DFT results

## monoclinic WTeSe (#12), (100) slab
r²SCAN+rVV10 results
surface formation energy: 0.17 J m-2

## monoclinic RbZn₃GaS₅ (#15), P_S
the study of a defect (r²SCAN, against HSE06's band edges, with one trapped carrier's self-interaction removed) results
defect formation energy at mid-gap under the most favorable growth conditions: 1.09 eV

## monoclinic Ta₂O₅ (tantalum pentoxide) (#12)
a learned potential, on slabs that it relaxed and DFT didn't results
weighted surface energy ⟨γ⟩ from the Wulff construction (slabs optimised with an ML potential, not with DFT): 1.00 J m-2
fractional contribution of the dominant facet family to the Wulff surface area, using MLFF-relaxed rather than DFT-relaxed slabs: 43 %
flatness of the equilibrium crystal shape from slabs relaxed with a machine-learning potential rather than DFT: 2.01
elongation of the equilibrium crystal shape from slabs relaxed with a machine-learned potential rather than DFT: 1.44
ECS sphericity from MLFF-relaxed slabs without DFT relaxation: 0.79

## tetragonal Hf₁₂Re₅Os₄Ag₅ (#123)
DFT-r2SCAN results
modulus of rigidity (G): 85 GPa
Young modulus: 220 GPa

## orthorhombic TlGeCl₃ (#19)
HSE06 with spin-orbit coupling where it matters, averaged at 300 K, over all directions results
direction-averaged hole mass from HSE06: 1.04 m_0

## AuAlTe2 (Ibam), interstitial H
r²SCAN+rVV10 results
remark: in a cell of 8 atoms, may include the filling of a band
H–host binding energy for a single guest atom: -0.61 eV

## orthorhombic Ba₅NiPd₃Zn (#36), (010) slab, spin-unpolarized
DFT-r2SCAN results
E_vac − EF: 1.98 eV

## monoclinic Ca₂Zr₅N₈ (#12), (20-1) slab
DFT-r2SCAN results
ionization potential (IP): 4.36 eV

## orthorhombic Li₂Cr₂O₇ (lithium dichromate) (#43)
r²SCAN+rVV10 results
bulk modulus B0: 46 GPa

## monoclinic CsTi₆C₄O₄ (#11)
DFT-r2SCAN results
volume per atom: 12.8 Å³ per atom

## orthorhombic FeB (iron monoboride) (#63)
DFT-r2SCAN results
magnetic moment: 0.96 μ_B/atom
lab value: FeB (Pnma): saturation moment per atom 0.549 μB (powder, magnetometry)

## trigonal Al₄Mo₂O₉ (#165), (01-12) slab
r²SCAN+U results
surface formation energy: 1.68 J m-2

## triclinic CuGe₁₂Si₁₆P₃ (#1), (001) slab
DFT-r2SCAN results
surface formation energy: 1.06 J m-2

## tetragonal InGa₂AlAs₄ (#121)
HSE06+D3 results
computed bandgap energy: 1.58 eV

## rhombohedral RbSiH₂F₃ (#160)
r²SCAN+rVV10 results
volume per atom: 16.9 Å³ per atom

## monoclinic Rb₇AgCrMo₇Sb₈O₄₈ (#8)
DFT-r2SCAN results
mass density: 4.80 g/cm³
decomposition energy ΔEd (compound minus competing phases): 22 meV/atom
cohesive energy of the solid: 4.74 eV atom⁻¹